{"formula": "cubic spinel cadmium indate", "xc": "revPBE+D3", "theoretical minimum direct band gap [eV]": 1.13}
{"formula": "B1 rubidium fluoride", "experiment": "volume = 22.43 Å³/atom (diffraction)", "xc": "r2SCAN, at 300 K with vibrations", "atomic volume [Å³/atom]": 23}
{"formula": "B20 rhenium monosilicide", "experiment": "formation enthalpy = -10.2 kcal/mol (cubic)", "xc": "PET-OMATPES (a learned potential that was trained on r2SCAN), at its own relaxed structure and not DFT's", "formation energy from the elements [eV per atom]": -0.3}
{"formula": "orthorhombic BaEu₂ZnO₅", "sg": "Pnma, No. 62", "xc": "B3LYP", "theoretical bandgap [eV]": 3.0}